First-principles data

Compound; Space group; System; Method; Result; measured
monoclinic Cr3Te4; -; -; DFT-r2SCAN; "density of states within about 0.2 eV of the Fermi level 0.277 states/eV per atom; spin polarisation near the Fermi level 96.66 %; largest spin moment on one atom 3.572 μB"; ordered moment = 2.68 μB (monoclinic, single crystal, for Cr, 3 K, field-dependent magnetization M(H))
CoNi5; Cmmm; on the lattice of CoPd5; DFT-PBEsol; "density of states within about 0.2 eV of the Fermi level 1.924 states/eV per atom; spin polarisation near the Fermi level -79.32 %; largest spin moment on one atom 1.979 μB; magnetocrystalline anisotropy (positive for an easy axis) -0.011 meV/atom; magnetocrystalline anisotropy per volume (positive for an easy axis) -0.127 MJ/m³; orbital moment of the most magnetic element 0.135 μB"; -
NbPb2S5Se; P3m1; keeping the NbSn2S5Se lattice; DFT-HSE06; density of states within about 0.2 eV of the Fermi level 0.233 states/eV per atom; -
VB4; Immm; keeping the NbB4 lattice; HISS; density of states within about 0.2 eV of the Fermi level 0.272 states/eV per atom; -